hexagonal GaSe (gallium monoselenide) (space group No. 187) / PET-MAD-S 1.6+D3(BJ) (machine-learned potential) / cell volume per atom 24 Å³ per atom; vs experimental value: volume = 24.14 Å³/atom (diffraction)
alpha-BIBO / SevenNet-l3i5 (machine-learned potential) (remark: doubtful: it relaxed to a cell whose proportions differ from the given one's by over 8%) / cell volume per atom 12 Å³ per atom; vs experimental value: volume = 11.13 Å³/atom (diffraction)
ZnGeN2 (space group P3m1) / PET-OMat-S (machine-learned potential) / cell volume per atom 12 Å³ per atom; vs experimental value: ZnGeN2 (Pna21): volume = 11.40 Å³/atom (diffraction)
rhombohedral KInS₂ (space group No. 166) / SevenNet-l3i5 (machine-learned potential) / cell volume per atom 25 Å³ per atom; vs experimental value: KInS2 (C2/c): volume = 27.91 Å³/atom (diffraction)
rhombohedral Rh₃Te₈ (space group No. 148), under uniaxial strain of -1.5% in the [11̄00] direction / PW91 / cell volume per atom 25 Å³ per atom
monoclinic Co₃RuSiGe (space group No. 6) / SevenNet-0 (machine-learned potential) / cell volume per atom 12 Å³ per atom
tetragonal TiZrO₄ (space group No. 119) / DFT-PBE / cell volume per atom 13 Å³ per atom
TiAl3 (space group Pmm2) / EAM (force field) / cell volume per atom 17 Å³ per atom
hcp elemental lithium / r2SCAN+D3(BJ) / cell volume per atom 20 Å³ per atom; vs experimental value: volume = 21.34 Å³/atom (78 K, diffraction)
trigonal CaHfS₃ (calcium hafnium sulfide) (space group No. 156) / DFT (LDA) / cell volume per atom 21 Å³ per atom
rutile VO2 (space group P42/mnm) / PET-OMat-S (machine-learned potential) (remark: doubtful: it relaxed to a cell whose proportions differ from the given one's by over 8%) / cell volume per atom 10 Å³ per atom; vs experimental value: volume = 9.77 Å³/atom (diffraction)
Ti4FeS8 (space group C2/m), at 10 GPa / DFT-PBEsol / cell volume per atom 15 Å³ per atom; vs experimental value: Ti4FeS8 (C2/m) at ambient pressure: volume = 17.82 Å³/atom (diffraction)
InGa3As3Bi (space group Amm2), at 3 GPa / DFT-PBEsol / cell volume per atom 25 Å³ per atom
orthorhombic AuGaSTe (space group No. 39) / PET-OMat-S (machine-learned potential) / cell volume per atom 27 Å³ per atom
hexagonal IrCuAl₆ (space group No. 187) / revPBE / cell volume per atom 16 Å³ per atom
AlN (space group P-6m2) / r2SCAN+D3(BJ) / cell volume per atom 9 Å³ per atom; vs experimental value: AlN (P63mc): volume = 10.43 Å³/atom (diffraction)
orthorhombic InSc₂N₃ (space group No. 71) / DFT (LDA) / cell volume per atom 11 Å³ per atom
Pb2ZrSnO6 (space group R3m) / DFT-PBE / cell volume per atom 15 Å³ per atom
tetragonal CsMnP (space group No. 129), spins antiparallel between neighbouring (110) planes / DFT-PBE / cell volume per atom 36 Å³ per atom; vs experimental value: CsMnP (P4/nmm): volume = 26.67 Å³/atom (diffraction)
cubic cesium cadmium trichloride, (001) biaxial strain, ε = +3% / SevenNet-l3i5+D3(BJ) (machine-learned potential) / cell volume per atom 30 Å³ per atom; vs experimental value: unstrained CsCdCl3 (Pm-3m): volume = 28.12 Å³/atom (diffraction)
rock-salt germanium carbide / DFT (r2SCAN) / cell volume per atom 10 Å³ per atom
hexagonal Ba₂Hf₂Bi₃Br₃ (space group No. 187) / DFT-PBE / cell volume per atom 35 Å³ per atom
InGaSb2 (space group P3m1), -1.2% biaxial strain in the (10-10) plane / MACE-MPA-0 (machine-learned potential) / cell volume per atom 32 Å³ per atom
monoclinic Ta₅WC₆ (space group No. 12) / PET-OMat-S (machine-learned potential) / cell volume per atom 11 Å³ per atom